Within revPBE, 1T-titanium disulphide (space group No. 164) (remark: it relaxed far from the starting structure) is found to have a mean atomic volume of 29.2 Å³ per atom. Measurements on TiS2 (P-3m1) find a volume of 19.14 Å³/atom (diffraction).
orthorhombic holmium ferrite was studied in revPBE (remark: 4f moments left out), where its spin moment at the Fe site equals 3.58 μ_B. In experiments on HoFeO3 (Pnma), the ordered moment is 4.6 μB (for Fe, neutron diffraction).
Mo (space group Im-3m) was studied in AM05, where its lattice parameter a equals 3.126 Å. Measurements on Mo (Im-3m) find a = 3.15 Å (bcc, 298 K).
chalcopyrite AgGaS2 (space group I-42d) was studied in r2SCAN+D3, where its static dielectric constant κ equals 8.9. In the lab, AgGaS2 (I-42d) shows a static permittivity of 8.41 (average over crystal directions).
erbium ferrite orthoferrite (structure optimized with r2SCAN+U) was studied in HSE06 (remark: on the structure from r²SCAN+U), where its high-frequency dielectric constant equals 4.95.
Within PBE, tetragonal Mn₂BaSb₂ (space group No. 139) is found to have a ΔHf of -0.41 eV atom⁻¹.
Within revPBE, triclinic dipotassium tetraborate (K₂B₄O₇) (space group No. 2) is found to have a ΔHf of -2.27 eV atom⁻¹. Measurements on K2B4O7 (phase not stated) find a formation enthalpy of -3326.3 kJ/mol (298 K).
Within r2SCAN-L, sphalerite-type copper monofluoride is found to have a lattice parameter a of 4.792 Å.
cubic gadolinium hexaboride (GdB₆) (space group No. 221) was studied in r2SCAN0, where its bulk elastic modulus equals 186 GPa. Experiment gives it a bulk modulus of 190 GPa (single crystal, 298 K, X-ray compression).
Hg3AsS4Cl (space group P63mc) was studied in r2SCANh, where its mean atomic volume equals 25.1 Å³ per atom.
rock-salt LaN (space group Fm-3m) was studied in revPBE+D3, where its vL equals 5.60 km/s, its shear wave velocity equals 3.17 km/s and its Debye temp. equals 398 K. As measured, it has a Debye temperature of 300 K (B1, calorimetric, computed per mole of metal atoms, not per mole of all atoms, low-temperature specific heat).
Within rev-vdW-DF2, cubic perovskite TlMnCl3 (space group Pm-3m) is found to have a mean atomic volume of 24.6 Å³ per atom.